Computed values

When BaAuSn₃ [I4mm] is calculated with r2SCAN, the one-dimensional r.m.s. amplitude of vibration of barium atoms at 298 K is 0.127 Å, the one-dimensional r.m.s. amplitude of vibration of gold atoms at 298 K is 0.120 Å and the one-dimensional r.m.s. amplitude of vibration of tin atoms at 298 K is 0.111 Å.
We ran r2SCAN + SOC on electrons in Sr3BN3 [P4/mmm] (remark: The undoped crystal's own electrons and holes change the coefficient by 10 μV/K or more up to 10¹⁸ per cm³ at 900 K, and the second set's often at heavier doping and lower temperature too. Those values hang on the gap, and on giving electrons and holes the same relaxation time. r2SCAN usually makes a gap too narrow. HSE06 gives these bands a gap of 1.30 eV) and found that its maximum S²σ/τ at room temperature is 2.6 ×10¹⁰ W/(m K² s), its maximum S²σ/τ at 600 K is 11 ×10¹⁰ W/(m K² s) and its maximum S²σ/τ at 900 K is 33 ×10¹⁰ W/(m K² s).
We ran r2SCAN on ternesite (Ca₅Si₂O₈(SO₄)) and found that its volume per atom is 13.3 Å³/atom. When it is measured, the volume is 13.44 Å³/atom (diffraction).
When hole transport in Ge₃As₂P [C2/m] is calculated with HSE06 + SOC, the maximum S²σ/τ at room temperature is 7.5 ×10¹⁰ W/(m K² s), the maximum S²σ/τ at 600 K is 16 ×10¹⁰ W/(m K² s) and the maximum S²σ/τ at 900 K is 23 ×10¹⁰ W/(m K² s).